Calculated properties

Calculations on chalcopyrite silver indium ditelluride with PBEsol with ACBN0's U's yield a computed ACBN0 band gap of 0.77 eV. When it is measured, the band gap is 1.0 eV (approximate).
Calculations on LaBN₂ in P1̄, No. 2 with derived from HSE06, and from the study of self-trapping (r²SCAN, with the carrier's self-interaction removed), with any spin-orbit correction yield a computed conduction band minimum relative to the small hole polaron level, with any spin-orbit correction to Eg of 2.65 eV.
With r²SCAN, we obtain for Pd₂CaAs₂ in I4/mmm, No. 139 a computed E_gap of 0.0 eV. Experiment gives it a band gap of 0 eV (a metal, no gap).
With r²SCAN, we obtain for wurtzite-stannite CdCu₂SiSe₄ a cell volume per atom of 22 Å³ per atom.
Calculations on GeSiO4 in Cmmm with derived from r²SCAN, and from the RPA on the lowest face (on RPBE's orbitals, with r²SCAN's relaxation) yield a RPA Griffith toughness of 1.153 MPa √m.
Calculations on tetratantalum hafnium pentacarbide (HfTa₄C₅) in I4/m, No. 87 with r²SCAN yield a crystallographic density Dx of 14.10 g cm⁻³, an energy relative to competing phases of 3 meV/atom, an E_coh of 8.41 eV/atom and a density of states at the Fermi level of 0.28 per eV per atom.
With r²SCAN+rVV10, we obtain for a SnSb₃(0001) slab in R3̄m, No. 166 an E_vac − EF of 4.7 eV.
Calculations on NbIn₁₅Ag₁₆Te₂₄Se₈ in P1, No. 1 with r²SCAN+rVV10 yield a cell volume per atom of 32 Å³ per atom.
Calculations on Bi₂Sn₂Sc₅ in Cmce, No. 64 with r²SCAN+rVV10 yield a crystallographic density Dx of 6.64 g cm⁻³, an energy relative to competing phases of -2 meV/atom, an E_coh of 4.50 eV/atom and a density of states at the Fermi level of 0.59 per eV per atom.
Calculations on Ti₃GeO₈ in Cmmm, No. 65 with r²SCAN yield a STH binding energy of 0.052 eV and a hole polaron level depth (ε_pol − E_VBM) of 0.71 eV.
With r²SCAN, we obtain for a sulfur interstitial in Hf₇Ca₂O₁₆ in R3̄, No. 148 a binding energy for single-S insertion of -3.58 eV, a volume change on inserting one S atom of 18.2 Å3 and a total magnetic moment of the cell with one extra S atom relative to the pristine cell of 0.00 Bohr magnetons.
With r²SCAN, we obtain for a MnV₆Si(312) slab in Pm3̄, No. 200 an E_vac − EF of 3.9 eV.
With r²SCAN+rVV10, we obtain for MgCa₄O₅ in I4, No. 79 a magnetic moment of 0.0 Bohr magnetons per atom.
Calculations on AgZr15O32 in P1 with r²SCAN yield a highest magnetic moment on any atom of 0.28 Bohr magnetons, a magnetization of 0.00 T and an energy advantage of parallel spin alignment over the best alternative arrangement of -2 meV per magnetic atom.
With r²SCAN+D4, we obtain for AlPt₂Te₆ in P3̄1m, No. 162 a ΔHf of -0.4 eV/atom.
Calculations on VCu₇Y₂₄O₄₈ in P1, No. 1 with r²SCAN+U yield a computed E_gap of 0.6 eV.
With r²SCAN, we obtain for a Zr₃AsN(130) slab in Cmcm, No. 63 a surface energy σ of 1.4 J/m2.
With HSE06 with spin-orbit coupling, we obtain for Sc₃SbTe₂ in R3̄m, No. 166 a computed E_gap of 0.0 eV.
Calculations on TiHf₄₄B₉₀ in Cmmm, No. 65 with r²SCAN yield a ΔHf of -1.1 eV/atom.
With HSE06, as a correction to r²SCAN+rVV10, we obtain for a BeZnSi₂N₄(010) slab in Pc, No. 7 (against: InP) a HSE06 depth of the valence band maximum below the vacuum level of 7.20 eV and a HSE06 electron affinity of 1.27 eV.
With r²SCAN+rVV10, we obtain for MgSO4 in Cmcm a magnetic moment of 0.0 Bohr magnetons per atom.
Calculations on chromium(III) vanadate-III with r²SCAN+U, quasi-harmonic to first order yield an orientation-averaged CLTE at 300 K calculated with r²SCAN+U of 4.4 ppm/°C, a mean linear thermal expansion coefficient from 300 to 1000 K calculated with r2SCAN+U of 5.8 ppm/°C, a mode-averaged Gruneisen parameter ⟨γ⟩ at T = 300 K calculated with r²SCAN+U of 0.53 and an αK_T at 300 K from r²SCAN+U of 1.34 MPa/K.
Calculations on a Zr₃Te(110) slab in I4̄, No. 82 with r²SCAN yield an energy of nitrogen adsorption with the regularized-restored SCAN (r²SCAN) functional of -2.88 eV.
Calculations on the (121) surface of HfRuSi in Ima2 with r²SCAN yield a surface energy σ of 2.5 J/m2.